First-principles data

Within WC, a two-dimensional (2D) nanosheet of Ta1 Te2 is found to have a density of states within about 0.2 eV of the Fermi level of 1.020 states/eV per atom.
Ge1 Hf2 O8 Sn1 (space group #65) was studied in DFT (r2SCAN), where its volume equals 11.6 Å³ per atom.
Ga1 In1 Se2 (space group #123) (+4.5% biaxial strain in the (001) plane) was studied in DFT (PBEsol), where its lattice constant a equals 4.152 Å, its lattice constant c equals 5.479 Å, its density equals 6.022 g/cm³, its mean distance to the nearest neighbour equals 2.739 Å, its shortest distance from Se to its first shell of neighbours equals 2.739 Å and its longest distance from Se to its first shell of neighbours equals 2.936 Å.
Within DFT (r2SCAN), Ba1 O3 W1 (space group #221) is found to have a formation energy of -2.59 eV per atom.
Within DFT (PBE), Mg3SeTe2 (space group P63mc) is found to have a calculated smallest direct gap of 1.880 eV.
Mg2 O3 Zn1 (space group #164) (+0.8% uniaxial strain along [0001]) was studied in DFT (r2SCAN), where its mean transverse strain equals -0.153 %.
Within DFT (PBEsol), WMo3Ru12 (space group Pmm2) (-3% uniaxial strain along [001]) is found to have a calculated band gap of 0.00 eV.
Ba1 Cl1 F1 (space group #129) was studied in DFT (r2SCAN), where its mean electron effective mass equals 0.55 electron masses.
Within DFT (LDA), wurtzite ZnS (space group P63mc) (+2.4% uniaxial strain along [11-20]) is found to have a volume of 18.7 Å³ per atom. As measured, unstrained ZnS (P63mc) has a volume of 19.81 Å³/atom (diffraction).
WGe (space group Pmma) was studied in DFT (PBEsol), where its density of states within about 0.2 eV of the Fermi level equals 0.928 states/eV per atom, its Drude plasma energy (mean over directions) equals 6.956 eV and its resistivity times mean free path, ρλ (mean over directions) equals 6.177 10⁻¹⁶ Ω m².
Within DFT (PBE), Al2AsSb (space group R3m) is found to have a calculated band gap of 0.39 eV.
Within DFT (r2SCAN), cristobalite-like BPO4 is found to have a bulk modulus of 64 GPa. When it is measured, the bulk modulus is 56 GPa (powder, high-pressure X-ray diffraction).
Al2 O5 Si1 (space group #63) was studied in GLLB-SC, where its calculated band gap equals 9.33 eV. In experiments on Al2 O5 Si1 (Pnma), the band gap is 9.1 eV (single crystal, XPS valence edge plus core-level electron energy loss onset).
CaZnW2O8 (space group P2) was studied in DFT (LDA) (remark: doubtful: it includes the strain energy of another functional's geometry), where its formation energy equals -2.61 eV per atom.
As1 La1 Te3 (space group #11) was studied in AM05 (remark: doubtful: it includes the strain energy of another functional's geometry), where its formation energy equals -0.73 eV per atom.
zinc-blende AlAs (+1.5% biaxial strain in the (001) plane) was studied in GW (G0W0@LDA), where its calculated smallest direct gap equals 2.057 eV. In experiments on unstrained AlAs (F-43m), the smallest direct gap is 3.01 eV (300 K).
Ag1 Cr2 Te4 (space group #227) (-1% biaxial strain in the (001) plane) was studied in vdW-DF-cx, where its density of states within about 0.4 eV of the Fermi level equals 0.321 states/eV per atom, its spin polarisation near the Fermi level equals 37.96 % and its largest spin moment on one atom equals 2.899 μB.
WP (space group I41md) was studied in rev-vdW-DF2, where its lowest optical phonon at the zone centre (negative if imaginary) equals 112.3 cm⁻¹.
HfSnGe2O8 (space group Cmm2) (+1.2% biaxial strain in the (010) plane) was studied in mBJ, where its hole mass (harmonic mean over directions) equals 2.101 m_e.
Within WC, As2 Bi1 O10 Sb1 (space group #2) (+2% biaxial strain in the (100) plane) is found to have an energy relative to the unstrained cell of 3.740 meV/atom and a mean in-plane stress, positive in tension of 2.063 GPa.
S3 Sb2 (space group #12) (+3% biaxial strain in the (001) plane) was studied in r2SCAN+D3(BJ), where its lowest optical phonon at the zone centre (negative if imaginary) equals 24.70 cm⁻¹.
Within DFT (r2SCAN), Co1 Hf1 Mn1 (space group #74) (remark: not the ground state) is found to have a density of states within about 0.2 eV of the Fermi level of 0.883 states/eV per atom, a spin polarisation near the Fermi level of -6.94 % and a largest spin moment on one atom of 2.344 μB.
Na2 O2 Pt1 (space group #71) was studied in DFT (PBE), where its lattice constant a equals 3.175 Å, its lattice constant b equals 4.642 Å, its lattice constant c equals 9.582 Å, its density equals 6.422 g/cm³, its mean distance to the nearest neighbour equals 2.181 Å and its shortest distance from O to its first shell of neighbours equals 2.069 Å. In experiments on it, a = 3.119, b = 4.585, c = 9.588 Å (diffraction, on the paper's own axes).
Sn2ZnS2Se (space group P3m1) was studied in DFT (PBE), where its mean electron effective mass equals 0.80 electron masses.